First-principles data

- B2 ScCd: r2SCAN density 5.98 g/cm³, energy above the convex hull of competing phases -66 meV/atom, cohesive energy Ec 2.87 eV/atom, density of states at the Fermi level 0.81 per eV per atom
- InSnTe (space group R-3m): r2SCAN+rVV10 formation energy from the elements -0.3 eV/atom
- lead nickel fluoride (PbNiF6) (space group R-3): r2SCAN+U G 26 GPa, Young modulus 62 GPa
- ZrGe2O6 (space group P42/mnm): HSE06 calculated E_gap 4.5 eV
- Na3BeAlSi2O8 (space group P21212): r2SCAN magnetic moment per atom 0.0 μB/atom
- ZnFe(CO3)2 (space group R-3): r2SCAN+U V/N 10 A^3/atom
- intermetallic CaRh (space group Pm-3m): r2SCAN formation energy from the elements -0.3 eV/atom
- TeSe (space group P3121): HSE06 calculated minimum direct band gap 0.73 eV [measured: Se0.5Te0.5 (alloy, P3121): optical gap 0.75 eV (approximate, nominal composition, optical absorption)]
- CrP2O6 (space group C2/c): HSE06 formation energy from the elements -2.2 eV/atom
- LiCdPS4 (space group I-4): r2SCAN G 11 GPa, Young modulus 30 GPa
- CaAl2Se2S2 (0 1 1) surface (space group Cccm): r2SCAN surface energy γ 0.2 J/m2
- Ca2HfO4 (space group Pbam): G0W0 from r2SCAN smallest direct energy gap from single-shot GW with r²SCAN orbitals and eigenvalues 6.27 eV, G₀W₀/r²SCAN gap difference Eg(direct) − Eg(fundamental) 0.00 eV
- LiAl2Te3I (space group Pma2): HSE06 calculated E_gap 2.5 eV
- Ag3PO4 (space group P-3m1): r2SCAN V/N 14 A^3/atom [measured: Ag3PO4 (P-43n): volume 13.68 Å³/atom (diffraction)]
- Pb4Se3S (space group P4/mmm): r2SCAN+rVV10 G 31 GPa, Young modulus 78 GPa
- melilite-type Ba2CuGe2O7: r2SCAN+U stabilisation energy of spiral magnetic order with respect to the lowest-energy collinear order 0.0 meV per magnetic atom, departure from collinearity between the closest mutually rotated neighbouring moments in the spiral 0.00 deg, turn angle per unit length of the magnetic spiral 0 ° per nm
- titanium niobium carbide (Ti5NbC6) (space group C2/m): r2SCAN V/N 10 A^3/atom
- lead magnesium oxide (PbMgO3) (space group R-3): r2SCAN formation energy from the elements -1.8 eV/atom
- Nd3CoP2 (space group Pnma): r2SCAN (remark: 4f moments left out) magnetic moment per atom 0.0 μB/atom
- lithium protactinium sulfide (Li3PaS4) (space group P2/c): r2SCAN magnetic moment per atom 0.0 μB/atom
- SbSe2 (space group Cmc21): a photovoltaic cell's simulation (drift-diffusion, with HSE06's gap and AMSET on r2SCAN's bands) photovoltaic efficiency η in sunlight 3.52 %, solar cell fill factor in sunlight 47 %, short-circuit responsivity under the solar spectrum 460 mA/W, open-circuit voltage (VOC) in sunlight 0.16 V
- silver tin arsenide (AgSn2As3) (space group Cc): r2SCAN+rVV10 formation energy from the elements 0.0 eV/atom
- ZnPtTeO6 (space group P-31c): r2SCAN+rVV10 formation energy from the elements -1.1 eV/atom
- scandium aluminum oxide (Sc3AlO6) (space group R-3): PBEsol V/N 11 A^3/atom